First-principles data

CrB [Cmcm] / r²SCAN / density 6.31 g/cm³ / energy above competing phases 6 meV/atom / cohesive energy 5.26 eV/atom / states at Fermi level 0.53 per eV per atom [experiment: density 6.1 g/cm³ (288 K)]
(0001)-oriented rocksaline MgWN₂ surface, same facet, different termination / r²SCAN (remark: may be polar) / surface energy 3.72 J/m2
cotunnite (PbCl₂) / HSE / calculated band gap 3.97 eV [experiment: band gap 4.86 eV (probably a direct gap, at an unstated temperature, from optical spectra, on microcrystals embedded in NaCl)]
SrLa₂Cu₂O₆ [I4/mmm] / r²SCAN / magnetic moment 0.00 μB/atom
GeOF₂ [P2₁/c] / r²SCAN+rVV10 / volume 10.6 Å³/atom
MgHgGeS₄ [I4̄] / r²SCAN / volume 23.4 Å³/atom
Co₂GaSn₂ [P3̄m1], non-spin-polarized / r²SCAN / density 8.87 g/cm³ / cohesive energy 3.73 eV/atom / states at Fermi level 0.36 per eV per atom
fourfold vacancy beside Sc and Y in HfO2 at Δμ(O) = −4.15 eV / VASP (PBEsol, Makov-Payne) (remark: Fermi level 2 eV below the conduction edge) / formation energy 2.79 eV
(101̄2)-oriented BaCuBi surface [P6₃/mmc] / r²SCAN+rVV10 / surface energy 0.72 J/m2
Cr³⁺ in Cs₂LiInF₆ at P = 4 GPa / our DFT code and PySCF (periodic CASCI) / ²E level 1.927 eV / Stokes shift of ⁴T2 0.522 eV / emission energy 1.360 eV
GaAs–AlAs mixed crystal with 40% AlAs and Be impurities at a density of 10^17.6 cm⁻³ (growth conditions: 900 °C, anion share 0.5) / VASP (PBEsol with hybrid band edges) (remark: in holes, at the solubility limit) / log10 of the doping limit per cm³ 19.55
Ca4O3(OH)2 [P-3m1] / r²SCAN+rVV10 / volume 12.1 Å³/atom
zircon-type LuVO4 [I41/amd] / HSE / calculated least direct gap 4.48 eV [experiment: band gap 3.8 eV (single crystal)]
−1%-strained Pt/Os(0001) at 170 °C / VASP (RPBE) / d-band centre -2.56 eV / lowest exchange energy with the second layer 0.79 eV / CO adsorption energy -1.14 eV / M-CO stretch of atop CO 480 cm⁻¹ / C-O stretch of atop CO 2081 cm⁻¹
Co₂Al₅ [P6₃/mmc] / r²SCAN / magnetic moment 0.00 μB/atom
AuI [P4₂/ncm] / r²SCAN+rVV10 / magnetic moment 0.00 μB/atom